Calculated properties

We ran r2SCAN+rVV10 on semi-Heusler copper manganese antimonide and found that its mean atomic volume is 18.5 Å3/atom.
When K2Au4S3 [I-42m] is calculated with r2SCAN, the ΔHf is -0.60 eV/atom.
Measurements on IrTe2 (C2) find a volume of 23.77 Å³/atom (100 K, diffraction). We ran r2SCAN on iridium ditelluride [P-3m1] (NSP calculation) and found that its mean atomic volume is 25.1 Å3/atom.
When GeP (C2/m) is measured, the volume is 20.75 Å³/atom (90 K, diffraction). When tetragonal GeP [I4mm] is calculated with r2SCAN+D4, the mean atomic volume is 17.6 Å3/atom.
We ran HSE06 on antifluorite diberyllium carbide and found that its computed lowest direct bandgap is 5.15 eV.
We ran r2SCAN on CaMg9O10 [Cmmm] and found that its density ρ is 3.54 g/cc, its decomposition energy ΔEd (compound minus competing phases) is 65 meV atom⁻¹ and its cohesive energy Ec is 5.23 eV/atom.
When PbFCl-type calcium fluoride bromide (start: r²SCAN) is calculated with GW (G₀W₀@r2SCAN), the computed energy gap is 8.13 eV.
We ran PBE on MnRh4Al3 [Im-3m] and found that its mean atomic volume is 13.6 Å3/atom.
In experiments on VB2 (P6/mmm), the bulk modulus is 322 GPa. When AlB2-type VB2 [P6/mmm] is calculated with r2SCAN, the bulk modulus is 296 GPa.
When BaRh2PbBi [I4mm] is calculated with r2SCAN, the ΔHf is -0.45 eV/atom.
We ran r2SCAN on LiNiCuAl [F-43m] and found that its mean atomic volume is 11.8 Å3/atom.
We ran r2SCAN on KMgAlH6 [I4/mmm] and found that its ΔHf is -0.21 eV/atom.
As measured, ZnIn2S4 (hexagonal, P63mc) has an optical gap of 2.44 eV (powder, hydrothermal flower-like particles about 1 um across, approximate value, UV-vis diffuse reflectance). When cubic spinel zinc thioindate is calculated with r2SCAN+rVV10, the computed lowest direct bandgap is 2.04 eV.
When Li2NbH7 [P1] is calculated with a learned potential, the ΔE (lowest other structure found in a search minus this crystal, both relaxed by MLIP only) is 27 meV atom⁻¹.
We ran PBE on BaIn2O4 [Fd-3m] and found that its net spin moment is 0.00 Bohr magnetons per atom.
When Cs3K2NaSb2 [P2/m] is calculated with PBE, the density ρ is 3.23 g/cc, the decomposition energy ΔEd (compound minus competing phases) is 5 meV atom⁻¹ and the cohesive energy Ec is 1.70 eV/atom.
When LaVN3 [Pm-3m] is calculated with PBE, the net spin moment is 0.00 Bohr magnetons per atom.
When K2ZnCoF6 [P4/mmm] is calculated with r2SCAN+U, the maximum atomic magnetic moment μ_max is 2.63 μ_B, the μ_0M_s is 0.00 T and the min(E_non-FM) − EFM is -35 meV per magnetic atom.
When YCoSn [Pnma] is calculated with r2SCAN, the mean atomic volume is 21.1 Å3/atom.
We ran PBEsol on K2PdTe2 [Immm] and found that its mean atomic volume is 31.8 Å3/atom.
When PtAuAl3 [P3m1] (wavelength: 633, thickness: 10) is calculated with r2SCAN+rVV10, from the optical spectrum, the plasma frequency of the Drude term is 5.14 eV.
When EuHfP2 [R-3m] is calculated with r2SCAN, the net spin moment is 0.00 Bohr magnetons per atom.
We ran LDA against the same mixture on Ni6Be3Si2 [R-3m] (compare: mixture) and found that its E(compound) − E(competing-phase mixture) in DFT-LDA is 29 meV atom⁻¹.
Experiment gives Ag2V4O11 (C2/m) a volume of 12.13 Å³/atom (diffraction). We ran r2SCAN+U on ε-silver vanadium oxide and found that its mean atomic volume is 12.3 Å3/atom.